{"compound": "Mo3N2", "space_group": "R-3c", "method": "optB86b-vdW", "density of states within about 0.2 eV of the Fermi level [states/eV per atom]": 0.576}
{"compound": "rhombohedral CdTl4P4S", "space_group": "R3m, no. 160", "system": "at 1 GPa", "method": "DFT-PBEsol", "lowest optical phonon at the zone centre (negative if imaginary) [cm⁻¹]": 24.50}
{"compound": "orthorhombic BeCdSeTe", "space_group": "Pmm2, no. 25", "system": "+1.5% biaxial strain in the (100) plane", "method": "r2SCAN+D3(BJ)", "volume [Å³/atom]": 25.5}
{"compound": "orthorhombic Ba4SeSH4", "space_group": "Cmmm, no. 65", "method": "DFT (r2SCAN)", "remark": "doubtful", "hole mass (harmonic mean over directions) [m_e]": 2.094}
{"compound": "rhombohedral TeSeO6", "space_group": "R-3, no. 148", "system": "+1.2% uniaxial strain along [0001]", "method": "DFT (r2SCAN)", "lattice constant a [Å]": 4.764, "lattice constant c [Å]": 12.79, "density [g/cm³]": 5.996, "mean distance to the nearest neighbour [Å]": 1.816, "shortest distance from O to its first shell of neighbours [Å]": 1.799, "longest distance from O to its first shell of neighbours [Å]": 1.935}
{"compound": "hexagonal ZrPd2Sn", "space_group": "P6_3/mmc, no. 194", "method": "r2SCAN+rVV10", "formation energy [eV/atom]": -0.75}
{"compound": "orthorhombic La3In2", "space_group": "Immm, no. 71", "method": "BLYP", "remark": "doubtful: it relaxed to a cell whose proportions differ from the given one's by over 8%; without LO-TO splitting", "highest zone-center phonon frequency [cm-1]": 124}
{"compound": "NiAs-type NiS", "method": "hybrid DFT (HSE06)", "volume [Å³/atom]": 13.0, "observed": "volume 13.60 Å³/atom (diffraction)"}
{"compound": "YAgSe2", "space_group": "P-3m1", "method": "PET-OMat-S+D3(BJ) (machine-learned potential)", "formation energy [eV/atom]": -1.22}
{"compound": "tetragonal IrPO4", "space_group": "I4_1md, no. 109", "method": "DFT-PBEsol", "calculated band gap [eV]": 0.49}
{"compound": "rhombohedral Zr3N2", "space_group": "R3m, no. 160", "method": "M11-L", "density of states within about 0.2 eV of the Fermi level [states/eV per atom]": 0.573}
{"compound": "tetragonal ordered MgS0.4Te0.6", "space_group": "I-4m2, no. 119", "system": "+1.8% shear strain between [110] and [001]", "method": "r2SCAN+D3(BJ)", "energy relative to the unstrained cell [meV/atom]": 0.597, "shear stress [GPa]": 0.386}
{"compound": "cubic RuRh2In", "space_group": "Fm-3m, no. 225", "method": "DFT (r2SCAN)", "density [g/cm³]": 11.11, "mean distance to the nearest neighbour [Å]": 2.735, "lattice constant a [Å]": 6.317, "mean distance from the Ru site to its 8 nearest neighbours [Å]": 2.735}
{"compound": "In2Al3As4Sb", "space_group": "R3m", "method": "SevenNet-l3i5 (machine-learned potential)", "formation energy [eV/atom]": -0.30}
{"compound": "BeCd3Te3Se", "space_group": "R3m", "method": "DFT-PBEsol", "lowest optical phonon at the zone centre (negative if imaginary) [cm⁻¹]": 36.03}
{"compound": "tetragonal LiZn2ScSe4", "space_group": "I-42m, no. 121", "method": "DFT-PBEsol", "remark": "doubtful", "mean electron effective mass [m_e]": 0.30}